Calculated properties

| formula | space group | case | method | volume per atom [Å³/atom] | measured |
|---|---|---|---|---|---|
| In5AlAs2Sb4 | P3m1 | +1% biaxial strain in the (0001) plane | r2SCAN+SOC | 32.4 | - |
| AlAg5 | P4/mmm, tetragonal | under 6 GPa | DFT-HSE06 | 16.3 | - |
| Pt2ZrS3Se3 | P3m1, trigonal | - | vdW-DF3-opt2 | 20.6 | - |
| Cd4SeSPo2 | I-4, tetragonal | - | DFT-r2SCAN | 32.2 | - |
| TaW2MoAs4 | Amm2 | - | DFT (LDA) | 15.9 | - |
| CsSbS2 | R-3m, rhombohedral | - | MACE-MPA-0 (machine-learned potential) | 30.4 | CsSbS2 (P21/c): volume 32.64 Å³/atom (diffraction) |
| ZnBeS2 | Pmn21, orthorhombic | - | SG4 | 16.4 | - |
| Zn4CdSe4Te | R3m, rhombohedral | - | DFT-HSE06 | 25.4 | - |
| Fe3Co2 | C2/m, monoclinic | -1.2% biaxial strain parallel to (001) | MEAM (force field) | 11.3 | - |
| Sr2Ge3Al5 | P-4m2, tetragonal | - | WC | 22.1 | - |
| half-Heusler BiPdLu | F-43m, cubic | - | optB86b-vdW+U | 24.0 | - |
| ZrAuIn | P63/mmc | - | DFT-PBEsol | 20.0 | - |
| ordered In0.5Ga0.5S | P21/m, monoclinic | - | DFT-r2SCAN | 28.3 | - |
| ScLiC | F-43m, cubic | [111] axis strained uniaxially by +1% | DFT-PBEsol | 12.2 | - |
| RuCo2Ta | P4/mmm, tetragonal | - | SevenNet-0 (machine-learned potential) | 13.1 | - |
| AuPd2 | I4/mmm, tetragonal | - | PET-OMAD-S (machine-learned potential) | 15.3 | - |